With MACE-MPA-0 (machine-learned potential), we obtain for Y2Si2O7 (space group P21/m) a V/N of 13.3 Å3/atom. Measurements on it find a volume of 12.79 Å³/atom (diffraction).